Rb3Ag2Cl7 (I4/mmm)
functional: r²SCAN+rVV10
atomic volume: 27.6 Å³ per atom

La2Co2O5 (Pmc21)
functional: DFT-r2SCAN
atomic volume: 13.6 Å³ per atom

MgHg2Cl6 (C2/m)
functional: DFT-r2SCAN
atomic volume: 25.3 Å³ per atom

TaNbSi (Fmmm)
functional: DFT-r2SCAN
atomic volume: 16.1 Å³ per atom

Ca3Ta2Mo2O12 (Pm)
functional: r²SCAN+U
atomic volume: 12.5 Å³ per atom

KOH·2H2O (Amm2)
functional: r²SCAN+rVV10
atomic volume: 10.8 Å³ per atom

InP3 (R-3m)
functional: r²SCAN+rVV10
atomic volume: 20.0 Å³ per atom
expt.: volume = 19.79 Å³/atom (diffraction)

BiCd2I7 (R-3)
functional: r²SCAN+rVV10
atomic volume: 44.4 Å³ per atom

LiCo3O4 (Cmmm)
functional: r²SCAN+U
atomic volume: 9.2 Å³ per atom

shandite-type Ni3Sn2S2
functional: DFT-r2SCAN
atomic volume: 16.3 Å³ per atom
expt.: volume = 16.25 Å³/atom (diffraction)

TaI3Br2 (P-1)
functional: r²SCAN+rVV10
atomic volume: 36.1 Å³ per atom

Tl2GeBr6 (Fm-3m)
functional: rev-vdW-DF2
atomic volume: 29.8 Å³ per atom

KCo2O4 (P21/m)
functional: r²SCAN+U
atomic volume: 12.3 Å³ per atom

LiCrBO3 (P-1)
functional: r²SCAN+U
atomic volume: 9.8 Å³ per atom

rhombohedral CuFeO2
functional: PBE+U
atomic volume: 11.9 Å³ per atom
expt.: volume = 11.41 Å³/atom (diffraction)

Ba3RhI3 (I4132)
functional: DFT-r2SCAN
atomic volume: 43.9 Å³ per atom

arsenopyrite-type RhP2 (P21/c)
functional: DFT-r2SCAN
atomic volume: 15.1 Å³ per atom

Cs2Co2O5 (R-3c)
functional: DFT-r2SCAN
atomic volume: 22.1 Å³ per atom

K2CrMnAs2 (Pccm)
functional: DFT-r2SCAN
atomic volume: 24.8 Å³ per atom

HfRhGe (F-43m)
functional: DFT-r2SCAN
atomic volume: 18.7 Å³ per atom

Sc3V2Ga4 (P63/mcm)
functional: DFT-PBE
atomic volume: 17.6 Å³ per atom

PbS (Pnma)
functional: r²SCAN+rVV10
atomic volume: 26.2 Å³ per atom
expt.: PbS (Fm-3m): volume = 25.91 Å³/atom (150 K, diffraction)

K2NaGaAs2 (Ibam)
functional: rev-vdW-DF2
atomic volume: 27.3 Å³ per atom
expt.: volume = 27.31 Å³/atom (diffraction)

Rb3Cd2As2F13 (C2/m)
functional: DFT-r2SCAN
atomic volume: 16.9 Å³ per atom